Computed values

Q: What does r²SCAN give for rhombohedral ordered Mg₀.₅Cd₀.₅S₀.₅Te₀.₅ (space group R3m, No. 160) (remark: without LO-TO splitting)?
A: The highest Γ-point phonon frequency is 269 cm-1.

Q: What does GGA-PBEsol give for tetragonal ordered Sn₀.₁₂₅Si₀.₈₇₅ (space group I4̄2m, No. 121) (biaxial ε∥ = -2%, (001) plane)?
A: The volume per atom is 21.0 A^3/atom.

Task: estimate the r²SCAN result for tetragonal beryllium mercury sulfide (BeHgS₂) (space group P4̄m2, No. 115) (-0.75% [001] uniaxial strain).
Answer: average transverse strain 0.305 %

Q: What does PET-OMat-S (machine-learned potential) give for tetragonal terbium niobium silicide (TbNbSi) (space group P4/nmm, No. 129)?
A: The VRH shear modulus G is 25.77 GPa, the polycrystalline Young's modulus (Hill) is 70.77 GPa, the elastic constant C11 is 108.2 GPa, the elastic constant C12 is 106.6 GPa, the elastic constant C13 is 63.01 GPa and the elastic constant C33 is 155.7 GPa.

Task: estimate the r²SCAN result for tetragonal CaIrSn intermetallic (space group P4/nmm, No. 129) (biaxial ε∥ = +3%, (001) plane).
Answer: volume per atom 24.0 A^3/atom

Q: What does DD-RSH-CAM+SOC give for orthorhombic ordered Ba₀.₇₅Ca₀.₂₅Te (space group Cmmm, No. 65)?
A: The theoretical direct band gap is 2.389 eV.

Task: estimate the DFT-LDA result for Sc2Au3In2 (space group R-3m) (remark: doubtful: it includes the strain energy of another functional's geometry).
Answer: formation energy -0.58 eV atom⁻¹

Q: What does r2SCAN+rVV10 give for NbWO4 (space group P2/m)?
A: The formation energy is -2.05 eV atom⁻¹.

Task: estimate the MS-B86bl result for VRuAs (space group F-43m).
Answer: volume per atom 15.9 A^3/atom

Q: What does SG4 give for Ti3InN (space group Pm-3m) (+1.5% uniaxial strain along [001])?
A: The lowest zone-center optical phonon frequency (negative if imaginary) is 170.2 cm-1.

Q: What does DFT-LDA give for hexagonal barium mercury gold arsenide (Ba₂HgAuAs₂) (space group P6̄m2, No. 187)?
A: The DOS within ~0.2 eV of EF is 0.673 states/eV per atom.

Task: estimate the HSE06+D3(BJ) result for monoclinic vanadium chloride (VCl₂) (space group C2/m, No. 12) (under +4.5% shear between [010] and [001]).
Answer: magnetization M 0.00 μB per atom

Task: estimate the HISS result for tetragonal strontium gallium nitride (SrGaN) (space group P4/nmm, No. 129).
Answer: theoretical bandgap 0.00 eV

Q: What does r²SCAN give for tetragonal B₂PAs (space group I4̄2d, No. 122) (biaxial ε∥ = +0.8%, (100) plane)?
A: The volume per atom is 12.8 A^3/atom.

Q: What does GFN1-xTB (tight binding) give for orthorhombic Ga₆PAs₅ (space group C222, No. 21)?
A: The bulk modulus B0 is 58 GPa.

Task: estimate the HSE result for cubic nickel aluminum germanide (NiAlGe) (space group F4̄3m, No. 216) (P = 16 GPa).
Answer: volume per atom 13.2 A^3/atom

Task: estimate the GGA-PBEsol result for PtGe2 (space group Pnnm) (on the lattice of PtSi2).
Answer: theoretical bandgap 0.00 eV
Experimentally, unstrained PtGe2 (Pnnm) has a band gap of 0 eV (metallic, no gap).

Q: What does HSE give for orthorhombic LaNi₄Zn intermetallic (space group Cmmm, No. 65)?
A: The bulk modulus B0 is 126 GPa.

Task: estimate the GGA-PBEsol result for rhombohedral Mg₃Cd₄S₅Se₂ (space group R3m, No. 160).
Answer: hole effective mass mh* harmonically averaged over directions 0.480 m_0

Q: What does PET-OMat-S (machine-learned potential) give for tetragonal B₂CTe (space group I4̄2d, No. 122)?
A: The lowest zone-center optical phonon frequency (negative if imaginary) is 175.4 cm-1.

Q: What does LAK give for IrPTe (space group P213)?
A: The electron effective mass m* is 1.06 m_0.

Q: What does GGA-PBEsol give for trigonal Ga₂AlPSb₂ (space group P3m1, No. 156) (biaxial ε∥ = +1%, (101̄0) plane)?
A: The volume per atom is 26.2 A^3/atom.

Q: What does optB88-vdW give for monoclinic indium selenide (InSe) (space group C2/m, No. 12) (remark: doubtful: it relaxed to a cell whose proportions differ from the given one's by over 8%)?
A: The theoretical bandgap is 0.67 eV.
Experiment gives InSe (layered bulk crystal, polytype not specified, R3m) a band gap of 1.35 eV (optical transmission).

Task: estimate the r2SCAN-L result for Ni3Ge (space group P63/mmc).
Answer: DOS within ~0.2 eV of EF 0.711 states/eV per atom